* trigonal Hf-Ti-Pt compound Hf2TiPt9 (P-3m1), (0001) plane strained biaxially by -2.25%, remaining dimensions unchanged: PET-OMAD-S (machine-learned potential) (remark: without LO-TO splitting) highest Γ-point phonon frequency 220 1/cm
* orthorhombic Mg-La-In compound Mg2La3In (Cmmm): r2SCAN meta-GGA volume per atom 31.4 Å³/atom
* rhombohedral ordered Ca2AsBr0.5I0.5 (R-3m), cell parameters taken from Sr4As2BrI: GGA-PBEsol relative permittivity ε_r (electronic contribution, averaged over directions) 5.872, direction-averaged n(0) 2.423, signed birefringence (n_ε − n_ω) -0.182
* orthorhombic Mo6B3C (Amm2), (001) plane strained biaxially by -1.5%, remaining dimensions unchanged: GGA-PBEsol frequency of the lowest Γ-point optical mode (negative values denote imaginary frequencies) 141.2 1/cm
* orthorhombic Ba-Au-Zn-In compound BaAu2ZnIn (F222): DFT-LDA DOS within ~0.4 eV of E_F 0.528 states/eV per atom
* In3AlN4 (Cm): HSE06 hybrid DFT crystal density 6.048 g/cm3, average nearest-neighbour interatomic distance 1.810 angstrom, unit-cell edge length a 12.14 angstrom, lattice parameter b 3.349 angstrom, c 5.845 angstrom, lattice angle β of the conventional cell 98.92 deg
* monoclinic ordered In2S0.5Se0.5Te2 (Pm): HISS calculated energy band gap 0.34 eV
* tetragonal yttrium indium aluminum nitride (YInAl2N4) (I-4), (001) plane strained biaxially by +4.5%, remaining dimensions unchanged: r2SCAN meta-GGA total energy per atom referenced to zero strain 54.90 meV atom⁻¹, average in-plane stress (tensile positive) 13.72 GPa
* cubic Ba2GaSbO6 (Fm-3m): HSE06 hybrid DFT formation energy from the elements -2.23 eV per atom
* Cu3Au-type MnNi3, (001) in-plane biaxial strain of -0.8%: HSE12s volume per atom 12.7 Å³/atom; vs lab value: unstrained MnNi3 (Pm-3m): volume = 11.60 Å³/atom (diffraction)
* rhombohedral Cs2B2ZrO6 (R-3m): mBJ (remark: doubtful) harmonic average of the effective mass of holes over crystal directions 2.086 m_e
* rhombohedral barium zinc oxide (Ba3ZnO4) (R-3c): EV93 harmonic average of the effective mass of holes over crystal directions 1.136 m_e
* MnCo2 (Fd-3m): PBEsol+SOC calculated energy band gap 0.00 eV
* rhombohedral gold iridium selenide (AuIrSe2) (R-3m): PET-OMAD-S (machine-learned potential) stiffness matrix element C44 12.22 GPa, Poisson's ratio (Hill) 0.389, longitudinal sound velocity v_l (polycrystalline) 3.648 km/s, polycrystalline transverse sound velocity 1.554 km/s, Debye temperature derived from elastic moduli 187.4 K
* monoclinic CsHF (C2/m): vdW-DF3-opt1 calculated E_g^dir 5.583 eV
* CsRbK2ZnAs2 (R3m): PBEsol+U calculated energy band gap 0.59 eV
* monoclinic tungsten trifluoride (C2/m), (001) in-plane biaxial strain of +0.8%: HSE06 hybrid DFT calculated energy band gap 1.08 eV
* tetragonal ordered KLiSe0.5Te0.5 (P4mm), uniaxial [110] strain of +2.4%: mBEEF total energy per atom referenced to zero strain 1.896 meV atom⁻¹, uniaxial stress (tension positive) 1.048 GPa
* trigonal Pt-Al-Ga compound Pt9Al2Ga (P-3m1): HSE06 hybrid DFT volume per atom 14.7 Å³/atom
* orthorhombic yttrium oxyiodide (Pmmn): DD-r2SCANH calculated E_g^dir 5.850 eV
* RuNiMgGa (F-43m): HISS frequency of the lowest Γ-point optical mode (negative values denote imaginary frequencies) 208.3 1/cm
* rhombohedral AlSiP (R3m), (11-20) in-plane biaxial strain of +1.5%: GGA-PBEsol total energy per atom referenced to zero strain 5.180 meV atom⁻¹, average in-plane stress (tensile positive) 2.695 GPa
* tetragonal Ti-Cu-Al compound TiCuAl2 (P4/mmm): DFT-LDA DOS within ~0.2 eV of E_F 0.449 states/eV per atom, mean Fermi velocity ⟨v_F⟩ 4.643 10⁵ m/s
* tetragonal AcZn2PN4 (I-42m), (100) in-plane biaxial strain of +2.25%: r2SCAN meta-GGA total energy per atom referenced to zero strain 8.423 meV atom⁻¹, average in-plane stress (tensile positive) 4.596 GPa